DFT results

SrPdPF (P4/nmm); GGA-PBE; formation energy -1.94 eV atom⁻¹
CoAlSb<sub>2</sub>Se<sub>6</sub> (Pmc2<sub>1</sub>); HSE; calculated smallest direct gap 1.25 eV
TlLuTe<sub>2</sub> (R3m); r²SCAN+rVV10; calculated electronic band gap 0.75 eV
YMn6Ge6 (P6/mmm); r²SCAN; site magnetic moment (max.) 2.46 μ_B; magnetization 0.00 T; unsigned degree of spin polarisation at E<sub>F</sub> 0.0 %; energetic preference for ferromagnetism over the lowest-lying alternative ordering -18 meV per magnetic atom; vs experiment: ordered moment 1.98 μB (for Mn, 2 K, neutron diffraction)
MnVF5 (C2/c); r²SCAN+U; formation energy -3.06 eV atom⁻¹
Cu<sub>2</sub>IO<sub>6</sub> (P2<sub>1</sub>2<sub>1</sub>2); r²SCAN; density 6.11 g/cm3; ΔE vs. competing phases 30 meV/atom; E<sub>coh</sub> per atom 3.33 eV atom⁻¹; Fermi-level density of states 0.18 per eV per atom
MnO(OH) (P2<sub>1</sub>); r²SCAN+rVV10; magnetization M 0.00 μB/atom
Mg2ZnN2 (Cc); HSE; magnetization M 0.00 μB/atom
Tl<sub>2</sub>PtF<sub>6</sub> (P-3m1); GGA-PBE; magnetization M 0.00 μB/atom
EuGdCuTe<sub>3</sub> (Cmcm); GGA-PBE; site magnetic moment (max.) 6.87 μ_B; magnetization 0.00 T; energetic preference for ferromagnetism over the lowest-lying alternative ordering -12 meV per magnetic atom
TiWFe<sub>2</sub>B<sub>2</sub> (P-62m), without spin polarization; r²SCAN; compression modulus 279 GPa
Li<sub>5</sub>Mg<sub>2</sub>B<sub>3</sub>N<sub>6</sub> (P3m1); r²SCAN; formation energy -1.00 eV atom⁻¹
CsAgMgSe<sub>2</sub> (I-4m2); HSEsol; formation energy -1.11 eV atom⁻¹
PdBrCl (P2<sub>1</sub>/c); r²SCAN+rVV10; V/N 24.4 Å³/atom
MgMn3Te4 (I-42m); r²SCAN+rVV10; magnetization M 0.00 μB/atom
Ba<sub>3</sub>MgPa<sub>2</sub>O<sub>9</sub> (P-3m1); TASK; TASK-calculated energy separation between the lowest direct gap and the fundamental gap 0.08 eV
tetradymite (Bi<sub>2</sub>Te<sub>2</sub>S) (R-3m); r²SCAN+rVV10; density 7.33 g/cm3; ΔE vs. competing phases -9 meV/atom; E<sub>coh</sub> per atom 2.98 eV atom⁻¹; vs experiment: density 7.4 g/cm³ (tetradymite)
Ba<sub>3</sub>CaMn<sub>3</sub>O<sub>9</sub> (P-6m2); r²SCAN+U; V/N 14.0 Å³/atom
LiTi<sub>2</sub>IrSn<sub>2</sub> (I-42d); r²SCAN; compression modulus 98 GPa
RbAgC<sub>2</sub> (P4/mmm); DD-RSH-CAM with spin-orbit coupling; calculated electronic band gap 5.04 eV
CrN (P4<sub>2</sub>/mmc); r²SCAN; V/N 10.8 Å³/atom; vs experiment: CrN (Fm-3m): volume 8.92 Å³/atom (diffraction)
CrO(OH) (P2<sub>1</sub>3); PBE+U; V/N 7.7 Å³/atom; vs experiment: CrO(OH) (Pmn21): volume 7.82 Å³/atom (diffraction)
LiCo<sub>3</sub>FeS<sub>5</sub> (P1); r²SCANh; calculated smallest direct gap 1.78 eV; density 3.48 g/cm3
BaCaCdP<sub>2</sub> (Cmc2<sub>1</sub>); HSE; formation energy -0.97 eV atom⁻¹